{"compound": "LuTeCl", "space_group": "Pmmn", "method": "HSE", "theoretical E_gap [eV]": 1.74}
{"compound": "KSrGeP2", "space_group": "Fmmm", "method": "r²SCAN", "calculated density [g/cm3]": 3.02, "energy relative to competing phases [meV per atom]": 58, "cohesive energy of the solid [eV/atom]": 3.37}
{"compound": "Sr4NiAu", "space_group": "Pmc21", "system": "wavelength: 633, thickness: 10", "method": "PBEsol, from the optical spectrum", "ω_p,intra [eV]": 2.45}
{"compound": "InRhSe2Cl2", "space_group": "P21/m", "method": "r2SCAN+rVV10", "magnetization M [μB per atom]": 0.00}
{"compound": "VGaAl2", "space_group": "I-4m2", "method": "r²SCAN", "ΔE_f [eV/atom]": -0.30}
{"compound": "Rb4WRe2O12", "space_group": "P-3", "method": "r²SCAN", "atomic volume [Å³/atom]": 19.6}
{"compound": "PoO2", "space_group": "Fm-3m", "method": "HSE", "theoretical direct band gap [eV]": 4.31, "calculated density [g/cm3]": 10.03, "experimental value": "density 8.9 g/cm³ (cubic, 298 K)"}
{"compound": "FeOsP8", "space_group": "C2", "method": "r²SCAN", "ΔE_f [eV/atom]": -0.36}
{"compound": "Nowotny–Juza LiZnP", "method": "HSE", "theoretical E_gap [eV]": 1.87, "experimental value": "band gap 2.12 eV (95 K)"}
{"compound": "AgZr2(PO4)3", "space_group": "R-3c", "method": "r²SCAN", "optical dielectric constant calculated with r2SCAN": 3.04}
{"compound": "Zr2SnB2", "space_group": "P-6m2", "method": "r²SCAN", "room-temperature resistivity [μΩ cm]": 9.6}
{"compound": "glaserite-type Tl2MoO4", "space_group": "P-3m1", "method": "r2SCAN+rVV10", "lowest optical phonon frequency at Γ [cm^-1]": -74, "maximum zone-center phonon frequency with LO-TO splitting [cm^-1]": 913}
{"compound": "Cs2RbCuS2", "space_group": "P4_2/mnm", "method": "r2SCAN+rVV10", "principal EFG component V_zz at Cu [10²¹ V/m²]": -9.60, "η_Q(Cu)": 0.05, "zero-field ⁶³Cu NQR line frequency [MHz]": 25.54, "⁶³Cu nuclear quadrupole coupling constant (NQCC) [MHz]": 51.07}
{"compound": "Ta2CS2", "space_group": "R3m", "method": "GGA-PBE", "atomic volume [Å³/atom]": 18.3}
{"compound": "perovskite KNiF3", "space_group": "Pm-3m", "method": "r2SCAN+U", "calculated density [g/cm3]": 3.97, "energy relative to competing phases [meV per atom]": -23, "experimental value": "density 3.99 g/cm³ (perovskite)"}
{"compound": "TiCoP", "space_group": "Pnma", "method": "r²SCAN", "remark": "only rough, in a semimetal", "principal plasma energy ratio ħω_p,mid/ħω_p,max": 0.94}
{"compound": "Cs2Nb2Se5S", "space_group": "P21", "method": "r2SCAN+rVV10", "atomic volume [Å³/atom]": 29.8}
{"compound": "Li4MoO5", "space_group": "P-1", "method": "r2SCAN+rVV10", "theoretical direct band gap [eV]": 3.17}
{"compound": "LiSbTe2", "space_group": "R-3m", "system": "temperature: 300, carriers: holes, doping: 19", "method": "strained cells' stresses (r2SCAN+rVV10)", "longitudinal elastic constant supplied to AMSET [GPa]": 65}
{"compound": "PdPtHfS6", "space_group": "P312", "method": "optB86b-vdW", "atomic volume [Å³/atom]": 20.7}
{"compound": "FePS", "space_group": "P2_1/c", "system": "temperature: 300, grain: 50", "method": "Boltzmann equation in PET-OMat (on a structure that the potential relaxed and DFT didn't)", "average lattice thermal conductivity at 300 K from the Boltzmann transport equation with a machine-learned potential [W/m-K]": 55.70, "phonon thermal conductivity in the direction of highest conductivity at 300 K from Boltzmann transport calculations with an ML potential [W/m-K]": 61.60, "Boltzmann-transport lattice thermal conductivity κ_l along the poorest-conducting direction at 300 K from a machine-learned force field [W/m-K]": 49.3, "MLIP-based Boltzmann-transport lattice thermal conductivity anisotropy (highest/lowest direction) at 300 K": 1.25, "mean phonon thermal conductivity κ_ph at 300 K for isotopically pure material (Boltzmann transport, machine-learned force field) [W/m-K]": 58.10, "MLIP-BTE average phonon linewidth normalized by frequency at 300 K [%]": 0.1}
{"compound": "tetragonal LaOCl", "space_group": "P4/nmm", "method": "r²SCAN", "high-frequency dielectric constant": 4.06}
{"compound": "SrYTl2", "space_group": "Fm-3m", "method": "PBEsol with the coupling to phonons", "Sommerfeld coefficient [mJ/(mol K²)]": 9.05}
{"compound": "Sc4Ru3Cl2", "space_group": "I4/mmm", "method": "r2SCAN+rVV10", "magnetization M [μB per atom]": 0.00}